Static dielectric constant: calculated and measured

### anatase TiO2 (I41/amd)
| source | value | notes |
|---|---|---|
| DFT (r2SCAN) | 47 | calculated |
| hybrid DFT (HSE06) | 42.2 | calculated |
| DFT (PBE) | 59.44 | calculated |
| lab | 31 | anatase, 298 K, at 1 MHz |
| lab | 30 | anatase |

### 2H-SnS2
| source | value | notes |
|---|---|---|
| hybrid DFT (HSE06) | 11 | calculated |
| DFT (r2SCAN) | 12.3 | calculated |
| PBE0 | 10.9 | calculated |
| lab | 6.2 | along c, infrared reflectivity |
| lab | 17.8 | in the basal plane |

### melilite-type Sr2ZnSi2O7
| source | value | notes |
|---|---|---|
| r²SCAN0 | 7.8 | calculated |
| DFT (r2SCAN) | 8.17 | calculated |
| lab | 8.5 | by microwave measurement, on a polycrystal |
| lab | 8.4 | polycrystal, microwave measurement |

### CaMnO3 (Pnma)
| source | value | notes |
|---|---|---|
| r²SCAN, with HSE06's ε∞ | 41.3 | calculated |
| r²SCAN+U and HSE06 | 36.1 | calculated |
| lab | 40 | polycrystal, ac impedance |

### BaGd2ZnO5 (Pnma)
| source | value | notes |
|---|---|---|
| DFT (PBEsol) | 23.8 | calculated |
| DFT (LDA) | 21.7 | calculated |
| DFT (PBE) | 27 | calculated |
| lab | 17.2 | ceramic, at 9.8 GHz |

### KH2PO4 (Fdd2)
| source | value | notes |
|---|---|---|
| DFT (r2SCAN) | 5.9 | calculated |
| lab | 4.9 | low-temperature value from linear fit of data 15 mK to 7 K, extrapolated to 0 K |

### Sr2SmNbO6 (P21/c)
| source | value | notes |
|---|---|---|
| DFT (r2SCAN) | 34.5 | calculated |
| lab | 31.8 | ceramic, at 8.1 GHz |

### perovskite NaNiF3
| source | value | notes |
|---|---|---|
| r²SCAN+U and HSE06 | 6.11 | calculated |
| lab | 7.9 | single crystal, along b, 295 K, capacitance at 100 kHz |

### anorthite (CaAl2Si2O8) (P-1)
| source | value | notes |
|---|---|---|
| DFT (r2SCAN) | 7.24 | calculated |
| lab | 6.9 | anorthite, at 50 Hz |
| lab | 7.4 | anorthite, ceramic, microwave frequency |
| lab | 6.88 | anorthite |
| lab | 7.05 | anorthite, 60 Hz, 250 mesh powder in liquid, powder in dielectric liquid |

### 1T-HfS2
| source | value | notes |
|---|---|---|
| r²SCAN and r²SCAN+rVV10 | 25.2 | calculated |
| DFT (r2SCAN) | 24.1 | calculated |
| HSE06+D3 | 23.4 | calculated |
| lab | 20.5 | CdI2 type, in the basal plane, 298 K, infrared reflectance |
| lab | 23.1 | CdI2 type, in the basal plane, 298 K, from oscillator fit to reflectance, infrared reflectance |

### rhombohedral NaN3
| source | value | notes |
|---|---|---|
| DFT (r2SCAN) | 4.58 | calculated |
| DFT (LDA) | 4.452 | calculated |
| hybrid DFT (HSE06) | 5.2 | calculated |
| lab | 6.4 | - |

### rock-salt KCl (Fm-3m)
| source | value | notes |
|---|---|---|
| PBE0 | 5.23 | calculated |
| DFT (PBEsol) | 5.219 | calculated |
| DFT (PBE) | 5.56 | calculated |
| lab | 4.75 | sylvite, at 400 MHz |
| lab | 4.68 | NaCl structure |
| lab | 4.8 | NaCl structure, 294 K, at 1 MHz |

### triclinic Mg2B2O5
| source | value | notes |
|---|---|---|
| DFT (r2SCAN) | 6.69 | calculated |
| r²SCAN+rVV10 | 6.6 | calculated |
| lab | 6.6 | polycrystal, 97% dense, dielectric resonator |

### SrSe (Fm-3m)
| source | value | notes |
|---|---|---|
| DFT (LDA) | 11.26 | calculated |
| lab | 8.5 | - |

### wurtzite MgTe
| source | value | notes |
|---|---|---|
| DFT (r2SCAN) | 7.3 | calculated |
| DFT (PBE) | 7.996 | calculated |
| DFT (PBEsol) | 7.931 | calculated |
| lab | 6.1 | β, wurtzite |

### Zn2Te3O8 (C2/c)
| source | value | notes |
|---|---|---|
| hybrid DFT (HSE06) | 15.7 | calculated |
| DFT (LDA) | 17.5 | calculated |
| DFT (PBE) | 19.2 | calculated |
| lab | 16.2 | polycrystal, microwave measurement |